Within PBEsol, tetragonal Al2CO in #115 is found to have a bulk modulus of 155 GPa. tetragonal Mg2AgAlTe4 in #121 was studied in PET-OMAD-S (machine-learned potential), where its bulk modulus equals 40 GPa. LaZn2Sb in P4/mmm was studied in PBEsol, where its bulk modulus equals 61 GPa. orthorhombic Cd2Zn2STe3 in #38 was studied in PBEsol, where its bulk modulus equals 49 GPa. Within PET-OMAD-S+D3(BJ) (machine-learned potential), tetragonal In6P2As3Sb in #115 is found to have a bulk modulus of 59 GPa. monoclinic Ti4As4TeSe3 in #5 was studied in PET-MAD-S 1.6 (machine-learned potential), where its bulk modulus equals 93 GPa. tetragonal Ba2SrCaSb2 in #115 was studied in PBEsol, where its bulk modulus equals 29 GPa. Within HSE06, tetragonal NbNi4 in #87 is found to have a bulk modulus of 222 GPa. hexagonal Cu6InSb in #187 was studied in PBEsol, where its bulk modulus equals 124 GPa. Within PBEsol, trigonal Ga2Al4P3Sb3 in #156 is found to have a bulk modulus of 63 GPa. Within PBEsol, Ti4ZnC2P in P-6m2 is found to have a bulk modulus of 152 GPa. Within PBEsol, CoRh3Sn8 in P422 is found to have a bulk modulus of 124 GPa. Within PBEsol, monoclinic Mg2Cd2Zn2Te5Se in #6 is found to have a bulk modulus of 43 GPa. LiNaGa2S4 in I-4 was studied in PET-OMat-S (machine-learned potential), where its bulk modulus equals 40 GPa. Within PBEsol, monoclinic ScHf3Zr in #8 is found to have a bulk modulus of 94 GPa. MoP in P-6m2 was studied in r2SCAN, where its bulk modulus equals 229 GPa. When it is measured, the bulk modulus is 213 GPa (WC-type hexagonal, powder, 300 K, high-pressure synchrotron XRD).